Crystal & Symmetry & System & Functional & Remark & Volume per atom [Å³/atom] & measured \\
\hline
monoclinic Pb6S3Se2Te & P2/m, monoclinic & - & PET-OMat-S (machine-learned potential) & - & 30 & - \\
rock-salt indium monophosphide & - & - & DFT (PBEsol) & - & 20 & InP (F-43m): volume 25.41 Å³/atom (diffraction) \\
hexagonal AlB3N4 & P-6m2, hexagonal & - & PBE+D3(BJ) & - & 10 & - \\
NiAuSn8 & C222 & - & DFT (PBEsol) & - & 24 & - \\
rhombohedral Al2C3Hf5 & R-3m, rhombohedral & - & DFT (r2SCAN) & - & 16 & - \\
trigonal dimagnesium plumbide (Mg2Pb) & P-3m1, trigonal & - & PET-MAD-S 1.6 (machine-learned potential) & - & 25 & Mg2Pb (Fm-3m): volume 26.62 Å³/atom (diffraction) \\
hexagonal N3NbTa2 & P-6, hexagonal & - & PW91 & - & 12 & - \\
trigonal CGe7 & P3m1, trigonal & - & DFT (PBE) & - & 21 & - \\
monoclinic Ag6Cu8NiPt & Pm, monoclinic & +1.2% biaxial strain in the (010) plane & DFT (PBEsol) & - & 14 & - \\
cubic columbium (Nb) & Fm-3m, cubic & - & DFT (LDA) & - & 18 & Nb (Im-3m): volume 18.56 Å³/atom (diffraction) \\
diamond (carbon) & - & - & rev-vdW-DF2 & - & 6 & volume 5.67 Å³/atom (323 K, diffraction) \\
rhombohedral lead metaantimonate (PbSb2O6) & R-3m, rhombohedral & at 1.5 GPa & DFT (r2SCAN) & - & 13 & PbSb2O6 (P-31m) at ambient pressure: volume 14.54 Å³/atom (diffraction) \\
protoenstatite (magnesium metasilicate) & - & -4.5% biaxial strain in the (010) plane & DFT (LDA) & - & 10 & unstrained MgSiO3 (Pbcn): volume 11.19 Å³/atom (diffraction) \\
cubic Ho3N4Y & Pm-3m, cubic & - & SevenNet-l3i5 (machine-learned potential) & - & 15 & - \\
trigonal CaSb2Zn2 & P-3m1, trigonal & - & DFT (PBEsol) & - & 25 & volume 25.50 Å³/atom (diffraction) \\
rhombohedral C2NbY & R-3m, rhombohedral & - & r2SCAN+SOC & - & 13 & - \\
monoclinic Ge2N2O & Cc, monoclinic & -0.5% uniaxial strain along [010] & CHGNet 0.3.0 (machine-learned potential) & - & 14 & unstrained Ge2N2O (Cmc21): volume 13.68 Å³/atom (diffraction) \\
tetragonal lanthanum orthoniobate (LaNbO4) & P-4m2, tetragonal & - & LAK & - & 13 & LaNbO4 (C2/c): volume 13.95 Å³/atom (diffraction) \\
monoclinic GST225 (Ge2Sb2Te5) & Cm, monoclinic & - & PET-OMat-S (machine-learned potential) & - & 32 & - \\
rhombohedral potassium metaniobate & - & - & vdW-DF & - & 14 & KNbO3 (P4mm): volume 12.98 Å³/atom (diffraction) \\
bct Sn & I4/mmm & - & DFT (PBEsol) & doubtful & 26 & volume 29.51 Å³/atom (diffraction) \\
tetragonal Be2CLi2Te & P4mm, tetragonal & at 20 GPa & PET-OMat-S (machine-learned potential) & - & 10 & - \\
hexagonal titanium(IV) carbide (TiC) & P6_3mc, hexagonal & - & DFT (PBE) & - & 12 & TiC (Fm-3m): volume 10.13 Å³/atom (diffraction) \\
trigonal SeTeW & P-3m1, trigonal & - & SevenNet-0+D3(BJ) (machine-learned potential) & - & 22 & - \\